1. HfVAu4 [P4/mmm], (101) surface, 6.4 Å film: DFT-r2SCAN mean NN distance 2.560 angstrom, vertical distance between the film's topmost and bottommost nuclei 6.394 angstrom, shortest interatomic distance 1.849 angstrom
2. Hg [P6_3/mmc], (10-11) facet, slab thickness = 10.0 Å: mBEEF (remark: doubtful: it includes the strain energy of another functional's geometry) surface energy -0.05 J m⁻²
3. GaAlCl4 [P21/c], O substituting for Cl (site 2 of 4), 1 in 16: SevenNet-0 (machine-learned potential) (remark: doubtful: it includes the strain energy of another functional's geometry) substitution energy -0.72 eV
4. HfVO4 [C2/m]: DFT-r2SCAN (remark: doubtful) directionally averaged hole effective mass (harmonic mean) 4.101 m₀
5. WO2Cl2 [Cc]: DFT-r2SCAN computed direct gap Eg,dir 2.466 eV [observed: band gap 2.8 eV (UV-vis diffuse reflectance)]
6. NiO [Fm-3m], Au substituting for Ni, 12.5% Au: r²SCAN+rVV10 (remark: not the ground state) total spin moment per cell 13 μ_B, largest local spin magnetic moment μ_spin 1.703 μ_B
7. Au2Ga2Sb [P63/mmc], (0001) surface, 12.8 Å film: DFT-r2SCAN electron work function 4.33 eV
8. CdMg2ZnTe4 [Pmm2]: DFT-HSE06 electron effective mass m* 0.15 m₀
9. Mn3Ru2CoAs3 [Amm2]: PBEsol+DMFT long-time d-shell moment in the paramagnet (maximum over sites) 3.471 μ_B, largest equal-time local magnetic moment of any d shell 3.638 μ_B
10. Mg2ZnS2Se [Cmc21]: DFT-HSE06 E_form -1.32 eV atom⁻¹
11. In2AlN2As [Imm2]: SevenNet-0 (machine-learned potential) atomic volume 17.8 Å3/atom
12. AlTiLaGe2 [I-4m2], (100) facet, slab thickness = 8.1 Å: DFT (LDA) (remark: doubtful: it includes the strain energy of another functional's geometry) surface energy 1.56 J m⁻²
13. AlMn2Si [P4/mmm]: HISS computed energy band gap 0.00 eV
14. CaSr2BaSb2O [I4mm]: DFT-HSE06 computed energy band gap 1.54 eV
15. HfPdCuSi2 [I-4m2], (100) surface, 7.5 Å film: DFT-PBEsol electron work function 4.33 eV
16. MgCd2Zn2Se5 [R3m], (11-20) surface, 8.3 Å film: optPBE-vdW valence band maximum below the vacuum level 5.95 eV
17. Ba2SrZn2Ga2 [R-3m], (11-20) surface, 6.7 Å film: HISS electronic DOS in a window of about ±0.2 eV centered on the Fermi energy 0.604 states/eV per atom
18. ZnPd6Nb [P4/mmm], neutral missing Nb atom (V_Nb), calculated in a cell of 32 atoms: DFT-HSE06 electronic DOS in a window of about ±0.4 eV centered on the Fermi energy 0.555 states/eV per atom
19. SrH2O2 [Pnma], Ca substituting for Sr, 1 in 8: r²SCAN+D3(BJ) computed width of the largest electronic gap close to EF 4.644 eV, computed ε(lowest unoccupied) − ε(highest occupied) 4.644 eV
20. HfVS2Se2 [C2/m]: rVV10 avg. interlayer spacing 5.944 angstrom
21. Ni3PdSe6 [R3], neutral missing Se atom (V_Se) (site 2 of 2), 30-atom host supercell, chemical potentials taken from the elemental phases: vdW-DF (remark: doubtful: it includes the strain energy of another functional's geometry) E_f 0.38 eV
22. K4ZnAsP [R3m]: HSE06@PBE computed width of the largest electronic gap close to EF 1.500 eV, computed ε(lowest unoccupied) − ε(highest occupied) 1.500 eV
23. Ru4IrCo5 [P3m1], Cu substituting for Co (site 1 of 5), 20% Cu: BEEF-vdW electronic DOS in a window of about ±0.4 eV centered on the Fermi energy 1.021 states/eV per atom, spin polarisation near the Fermi level -28.33 %, total spin moment per cell 6.453 μ_B, largest local spin magnetic moment μ_spin 1.722 μ_B
24. NiTi [P21/m], (001) surface, 9.3 Å film: DFT-r2SCAN electronic DOS in a window of about ±0.2 eV centered on the Fermi energy 0.573 states/eV per atom